How well do first-principles methods describe AgTeO2(NO3) (Pbcn)?

Volume
- calculated, r2SCAN+rVV10: 12.72 Å³/atom
- calculated, r²SCAN: 13.11 Å³/atom
- measured: 13.16 Å³/atom (diffraction)